Calculated properties

Crystal	Symmetry	System	expt.	Theory	Work function Φ [eV]
NbVN2	P3m1	(11-20) surface, 7.7 Å film	-	PBEsol	3.89
copper(II) oxide	-	(101) film, approximately 8 Å thick, with Se on the outermost O sites	-	PBE+D4	4.88
pyrite-type palladium diselenide	-	(111)-oriented surface, thickness t = 10.9 Å	PdSe2 (puckered pentagonal layered, Pbca): work function = 4.88 eV (film, 20 layers, Kelvin probe force microscopy)	PBE	5.41
corundum-type V2O3	R-3c	(0001) surface, 9.6 Å film	V2O3 (R-3c): work function = 4.9 eV (photoemission spectroscopy)	PBE	3.27
SnTaTe₄	#10	sheet, 2-layer	-	PBEsol	5.01
TaWN2	P3m1	(11-20) surface, 9.2 Å film	-	PBE	3.70
CoNi	R-3m	(11-20) surface, 7.3 Å film	-	LDA	4.53
SnCuAs₂	#122	(110)-oriented surface, thickness t = 4.1 Å	-	RPBE	4.86